Compound & Space group & Theory & Result & experimental value \\
\hline
Lu2TeO6 (lutetium tellurate) & P21212 & r2SCAN+rVV10 & density 8.12 g/cm³; energy above competing phases 23 meV/atom; cohesive energy 5.99 eV/atom & - \\
NaBaBiF6 & P3 & HSE06 & theoretical least direct gap 7.00 eV; density 5.72 g/cm³; energy above competing phases 15 meV/atom & - \\
K2CoVF6 & Fm-3m & r2SCAN+U & largest atomic moment 2.64 μB; magnetisation 0.51 T; lead of parallel spins over the best other order 0.0 meV per magnetic atom & - \\
spinel LiTi2O4 & - & r2SCAN & volume 11 Å³/atom & volume = 10.55 Å³/atom (diffraction) \\
Hf2NbO6Br & P1 & HSE06 & theoretical least direct gap 2.19 eV & - \\
RbAu & Pm-3m & HSEsol & theoretical least direct gap 1.67 eV; theoretical band gap with spin-orbit coupling 0.14 eV; density 7.00 g/cm³; energy above competing phases 72 meV/atom & density = 6.78 g/cm³ (CsCl type) \\
PbNi2F6 & Fm-3m & PBE & volume 14 Å³/atom & - \\
Ra2FePdO6 & C2/m & r2SCAN+U & formation energy -1.9 eV/atom & - \\